First-principles data

According to DFT (PBEsol), an Al-on-Mn substitution (Al_{Mn}) in Rb₂MnF₄ (Fmmm) (sublattice concentration 1/4) (remark: doubtful: the moment doesn't fit the electron count, so bands are partly filled on this k-mesh) has a net magnetic moment of the simulation cell (spin only) of 4.519 μB and a largest on-site spin moment of 4.486 μB. At the PET-OMat-S (machine-learned potential) level, Ga₄Sb₂AsP (P-42m) shows a V/N of 26 Å^3/atom. According to r2SCAN+rVV10, a 2D slab of WMoSeTe₃ (P2₁/m) (2 ML) has an E_vac − E_VBM of 5.2 eV. According to DFT (r2SCAN), the CSi₃(11-20) surface (P3m1) (6.7 Å thick film) has an E_surf of 0.8 J/m². At the hybrid DFT (HSE06) level, a 2D slab of InSbTe₂Se (remark: doubtful: it includes the strain energy of another functional's geometry) shows a mixing enthalpy ΔH_mix with respect to InSbTe₃ and InSbSe₃ in the same 2D structure of 30.70 meV atom⁻¹. At the DFT (LDA) level, Ga4AlP4As (Cm) shows a V/N of 20 Å^3/atom. According to DFT (PBE), the (100) surface of HfSnO4 (P-421m) (4.8 Å film) has a CBM depth below vacuum of 5.5 eV. According to DFT (PBEsol), Ag₃O₄ (P2₁/c) has an a of 3.611 Å, a unit cell dimension b of 9.169 Å, a c lattice constant of 5.620 Å, a theoretical density of 7.145 g/cm^3, a nearest-neighbor distance averaged over all atoms of 2.027 Å and a β (conventional cell) of 104.5 °. Measurements on it find a = 3.579, b = 9.208, c = 5.677 Å (X-ray diffraction, on the paper's own axes). According to DFT (PBE), ZnSiSb₂ (R3m) has an electronic density of states near the Fermi level (within about 0.4 eV) of 0.222 states/eV per atom. At the PW91 level, the (10-10) surface of wurtzite ZnTe (P63mc) (3.8 Å film) shows an E_vac − E_VBM of 5.5 eV. Measurements on ZnTe (F-43m) find an ionisation energy of 5.79 eV. At the SevenNet-0 (machine-learned potential) level, the Cu₃In₂AlO₆(100) surface (C2/m) (7.0 Å thick film) shows an E_surf of 1.5 J/m². At the DFT (PBE) level, the NiAs-type PdSb(10-10) surface (10.7 Å thick film) (remark: doubtful) shows an electronic density of states near the Fermi level (within about 0.2 eV) of 0.615 states/eV per atom. At the SevenNet-l3i5+D3(BJ) (machine-learned potential) level, HfZrGeSiO₈ (I-4) shows a K_0 of 231 GPa. According to PBE0, a neutral S vacancy (V_{S}) (site 3 of 4) in Sb₄S₄BrI₃ (Pm) (24 atoms per supercell) has a calculated widest DOS gap near the Fermi level E_F of 2.700 eV and a calculated gap between the highest occupied and lowest unoccupied levels of 2.700 eV. At the DFT (PBEsol) level, the In₂NP(110) surface (Pmc2₁) (6.6 Å thick film) shows a CBM depth below vacuum of 4.3 eV. According to DFT (PBEsol), the InGaAl₂Sb₄(010) surface (Cm) (8.8 Å thick film) has a CBM depth below vacuum of 4.1 eV.